Simulation summary

paralaurionite (Pb(OH)Cl) | r²SCAN+rVV10 | average volume per atom 17.3 Å³ per atom [experimental value: volume 17.49 Å³/atom (diffraction)]
Rb2PdC2 in P-3m1 | r2SCAN meta-GGA | εs 10.7
NbV3O8 in #8, at 600 kelvin | r²SCAN+U | phonon thermal conductivity 3.4 W/m·K | κL (isotopically pure) 3.4 W/m·K | lattice thermal conductivity including grain-boundary scattering (100 nm grains) 2.8 W/m·K | thermal diffusivity of the lattice 1.1 mm²/s | heat capacity at constant volume (Cv) 3.12 MJ/(m³ K) | mode-heat-capacity-weighted average anharmonic linewidth as a percentage of frequency 4.8
SrSe2 in I4/mcm, electrons | HSE06 + spin-orbit coupling | peak relaxation-time-normalized power factor at 300 K 28 ×10¹⁰ W/(m K² s) | peak relaxation-time-normalized power factor at 600 K 87 ×10¹⁰ W/(m K² s) | peak relaxation-time-normalized power factor at 900 K 140 ×10¹⁰ W/(m K² s)
half-Heusler LiGaSi, at 300 kelvin | r2SCAN meta-GGA | frequency at 50% cumulative lattice thermal conductivity 75 cm^-1 | frequency at 90% cumulative lattice thermal conductivity 133 cm^-1
NaGeNbO5 in #14, at 300 kelvin | r2SCAN meta-GGA | wavenumber below which modes carry 50% of the heat in a polycrystal with 100 nm grains 63 cm^-1 | wavenumber below which modes carry 90% of the heat in a polycrystal with 100 nm grains 330 cm^-1
Tl2CeBr5 in #62 | r²SCAN+U | average volume per atom 33.2 Å³ per atom
half-Heusler FeTiTe | r2SCAN meta-GGA | maximum phonon frequency 363 cm^-1 | maximum ωLO(Γ) 363 cm^-1 | first moment of the normalized phonon density of states 217 cm^-1 | Debye temp. (from avg. phonon frequency) 416 K | maximum phonon gap width Δω_max 20 cm^-1 | vibrational energy at 0 K 40.3 meV/atom
PdS2 in C2/m, electrons | r²SCAN + spin-orbit coupling (remark: The undoped crystal's own electrons and holes change the coefficient by 10 μV/K or more up to 10¹⁹ per cm³ at 300 K, up to 10²⁰ at 600 K and up to 10²⁰ at 900 K, and the second set's often at heavier doping and lower temperature too. Those values hang on the gap, and on giving electrons and holes the same relaxation time. r2SCAN usually makes a gap too narrow. HSE06 gives these bands a gap of 0.84 eV) | Seebeck coefficient (1e+18 cm⁻³ doping, 900 K) -70 uV/K | Seebeck coefficient (1e+19 cm⁻³ doping, 900 K) -81 uV/K | Seebeck coefficient (1e+20 cm⁻³ doping, 900 K) -166 uV/K | Seebeck coefficient (1e+21 cm⁻³ doping, 900 K) -150 uV/K
Zn3MnS4 in #156 | r2SCAN meta-GGA | one-dimensional rms displacement of Zn atoms at 0 K 0.048 Å | one-dimensional rms displacement of Mn atoms at 0 K 0.051 Å | one-dimensional rms displacement of S atoms at 0 K 0.051 Å
trirutile-type NiSb2O6, at 600 kelvin | r²SCAN+U | phonon thermal conductivity 13 W/m·K | κL (isotopically pure) 13 W/m·K | lattice thermal conductivity including grain-boundary scattering (100 nm grains) 8.7 W/m·K | thermal diffusivity of the lattice 3.9 mm²/s | heat capacity at constant volume (Cv) 3.38 MJ/(m³ K) | mode-heat-capacity-weighted average anharmonic linewidth as a percentage of frequency 1.9
CoSn(BO3)2 in #148 | r²SCAN+U | total magnetic moment per atom 0.30 Bohr magnetons per atom [experimental value: saturation moment per atom 0.213 μB (powder, in a saturating field, 1.8 K, saturation magnetization in fields up to 14 T)]